| compound | space group | experiment | theory | result |
|---|---|---|---|---|
| triclinic KFe₂Al₃Si₂O₁₂H₂ | P1, No. 1 | KFe2Al3Si2O12H2 (siderophyllite, C2/m): size of the birefringence = 0.05 | r2SCAN+U shifted to the HSE06 gap | refractive index n (λ → ∞) 1.64; ε_∞ 2.70; n(589 nm) 1.66; birefringence in the long-wavelength limit 0.012; optical birefringence at 589 nm 0.015; V-number 54 |
| orthorhombic SnS | Fddd, No. 70 | SnS (Pnma): electronic permittivity = 14 (single crystal, along c, 300 K, oscillator fit to polarised far-infrared reflectivity); SnS (orthorhombic): refractive index = 3.6 (single crystal, infrared, extrapolated to zero wavelength, excluding lattice and free-carrier parts, infrared reflection) | r2SCAN+rVV10 shifted to the HSE06 gap | refractive index n (λ → ∞) 3.83; ε_∞ 14.7; n(589 nm) 4.49; birefringence in the long-wavelength limit 0.383; optical birefringence at 589 nm 1.141; lowest photon energy with direct absorption coefficient α_dir ≥ 1 μm⁻¹ 1.03 eV |
| monoclinic MgCa₂Si₂O₇ | P2₁/c, No. 14 | MgCa2Si2O7 (akermanite, P-421m): refractive index = 1.63 (at 589 nm, single value for birefringent crystal); MgCa2Si2O7 (åkermanite, P-421m): size of the birefringence = 0.006 | r2SCAN shifted to the HSE06 gap | refractive index n (λ → ∞) 1.65; ε_∞ 2.73; n(589 nm) 1.67; birefringence in the long-wavelength limit 0.010; optical birefringence at 589 nm 0.010; V-number 66 |
| triclinic C₃₂H₃₂Br₂N₄Pd | P1̄, No. 2 | - | r2SCAN+rVV10 shifted to the HSE06 gap | refractive index n (λ → ∞) 1.77; ε_∞ 3.14; n(589 nm) 1.82; birefringence in the long-wavelength limit 0.173; optical birefringence at 589 nm 0.193; V-number 22 |
| Na4U3S8 | R-3m | - | r2SCAN+rVV10 shifted to the HSE06 gap | refractive index n (λ → ∞) 2.31; ε_∞ 5.34; n(589 nm) 2.76; birefringence in the long-wavelength limit 0.479; optical birefringence at 589 nm 1.020; lowest photon energy with direct absorption coefficient α_dir ≥ 1 μm⁻¹ 2.40 eV |
| monoclinic IrSbXeF₁₂ | Cc, No. 9 | - | r2SCAN+rVV10 shifted to the HSE06 gap | refractive index n (λ → ∞) 1.65; ε_∞ 2.71; n(589 nm) 1.68; birefringence in the long-wavelength limit 0.154; optical birefringence at 589 nm 0.173; lowest photon energy with direct absorption coefficient α_dir ≥ 1 μm⁻¹ 3.14 eV |
| trigonal NpGaCaCl₆ | P3̄1c, No. 163 | - | r2SCAN+rVV10 shifted to the HSE06 gap | refractive index n (λ → ∞) 1.76; ε_∞ 3.10; n(589 nm) 1.79; birefringence in the long-wavelength limit 0.048; optical birefringence at 589 nm 0.054; V-number 33 |
| CrVW2O8 | Cmmm | - | r2SCAN+U shifted to the HSE06 gap | refractive index n (λ → ∞) 2.50; ε_∞ 6.27; n(589 nm) 2.90; birefringence in the long-wavelength limit 0.317; optical birefringence at 589 nm 0.761; lowest photon energy with direct absorption coefficient α_dir ≥ 1 μm⁻¹ 1.96 eV |
| monoclinic ThLaN₂I | P2₁/m, No. 11 | - | r2SCAN+rVV10 shifted to the HSE06 gap | refractive index n (λ → ∞) 2.35; ε_∞ 5.53; n(589 nm) 2.46; birefringence in the long-wavelength limit 0.137; optical birefringence at 589 nm 0.164; V-number 16 |
| tetragonal IrLi₄O₅ | I4/m, No. 87 | - | r2SCAN shifted to the HSE06 gap | refractive index n (λ → ∞) 2.76; ε_∞ 7.63; n(589 nm) 3.89; birefringence in the long-wavelength limit 0.151; optical birefringence at 589 nm 0.188; lowest photon energy with direct absorption coefficient α_dir ≥ 1 μm⁻¹ 1.89 eV |
| tetragonal Bi₄RuI₂ | I4/m, No. 87 | - | r2SCAN shifted to the HSE06 gap + spin-orbit coupling | refractive index n (λ → ∞) 3.59; ε_∞ 12.9; n(589 nm) 3.75; birefringence in the long-wavelength limit 0.232; optical birefringence at 589 nm 0.400; lowest photon energy with direct absorption coefficient α_dir ≥ 1 μm⁻¹ 1.11 eV |
| rhombohedral V₃Zn₂O₈ | R3̄m, No. 166 | - | r2SCAN+U shifted to the HSE06 gap | refractive index n (λ → ∞) 2.34; ε_∞ 5.47; n(589 nm) 2.51; birefringence in the long-wavelength limit 0.349; optical birefringence at 589 nm 0.481; V-number 6.2 |